Within PBE+D3(BJ), WTaS2Se2 (space group P-3m1) is found to have a volume of 19.4 Å3/atom. Experimentally, AgBr (Fm-3m) at ambient pressure has a volume of 24.04 Å³/atom (diffraction). bromargyrite (silver monobromide) (under an applied pressure of 4 GPa) was studied in GFN1-xTB (tight binding), where its volume equals 23.6 Å3/atom. Within PET-OMat-S (machine-learned potential), RuAg (space group P-6m2) is found to have a volume of 15.6 Å3/atom. Measurements on unstrained WN2 (R-3m) find a volume of 13.18 Å³/atom (diffraction). WN2 (tungsten dinitride) (space group P-6m2) ([1-100] axis strained uniaxially by +2%) was studied in PBE, where its volume equals 9.8 Å3/atom. Si7C (space group Amm2) was studied in r2SCAN, where its volume equals 17.4 Å3/atom. Within PBE, Zr2CN (space group P4/mmm) is found to have a volume of 12.5 Å3/atom. Within PBEsol, VSi5C6 (space group P-4m2) (under an applied pressure of 2.5 GPa) is found to have a volume of 10.4 Å3/atom. SrHfO3 (space group R3m) was studied in PBE, where its volume equals 14.2 Å3/atom. Within LDA, BeGeAs2 (space group R3m) is found to have a volume of 19.4 Å3/atom. PbSiSb2 (space group R3m) was studied in rev-vdW-DF2, where its volume equals 35.1 Å3/atom. Within PET-MAD-S 1.6 (machine-learned potential), Ba2TiSnO6 (space group P4/mmm) (-2.4% biaxial strain in the (100) plane) is found to have a volume of 13.0 Å3/atom. GaAlNP (space group P3m1) was studied in PBE, where its volume equals 16.1 Å3/atom.